formula & space group & case & theory & calculated energy band gap [eV] & experimental value \\
\hline
W2IrRh & Cmmm & - & HISS & 0.0 & - \\
2H-SnS2 & P-3m1 & - & HSE06+D3 & 2.5 & band gap 2.2 eV (n-type) \\
Al6N5P & P31m & +2.4% biaxial strain in the (0001) plane, other dimensions held & LAK & 3.8 & - \\
Hf3C2N & I4/mmm & - & HISS & 0.0 & - \\
CaAgZn2 & R-3m & - & HISS+SOC & 0.0 & - \\
ScNaTe2 & P-3m1 & - & hybrid DFT (HSE06) & 1.5 & ScNaTe2 (R-3m): band gap 1.2 eV (powder, optical absorption) \\
Cs2BaCd2Se4 & C2/m & +2.4% uniaxial strain along [100] & GLLB-SC & 3.2 & - \\
NbF4 & P21/c & on the lattice of VF4 & DFT (r2SCAN) & 0.0 & - \\
YN & P63/mmc & +4.5% shear strain between [1-100] and [11-20] & DD-r2SCANH & 1.9 & unstrained YN (Fm-3m): band gap 1.5 eV \\
NaAgGa2Te4 & I-4 & -2.25% biaxial strain in the (001) plane & HSEsol & 1.7 & - \\
CaPbHf2O6 & Imm2 & - & DFT-LDA & 3.2 & - \\
BaAl2O4 & C2 & -2.4% uniaxial strain along [001] & HISS & 6.8 & unstrained BaAl2O4 (P63): band gap 5.8 eV (approximate) \\
K2CsOI & P4/mmm & - & hybrid DFT (HSE06) & 1.6 & - \\
InGa4P3Sb2 & R3m & -1.5% biaxial strain in the (0001) plane & hybrid DFT (HSE06) & 0.2 & - \\
La4S2TeSeH4 & C2/m & +2.4% biaxial strain in the (001) plane & DFT (PBEsol) & 1.8 & - \\
YTlSe2 & P63/mmc & +2% biaxial strain in the (0001) plane, other dimensions held & DD-PBE0 & 2.0 & - \\